First-principles data

LaScSi in I4/mmm was studied in MACE-MPA-0 (machine-learned potential), where its volume equals 25.0 Å³ per atom. brizziite (sodium antimonate) was studied in GGA-PBE, where its volume equals 13.6 Å³ per atom. As measured, it has a volume of 12.92 Å³/atom (diffraction).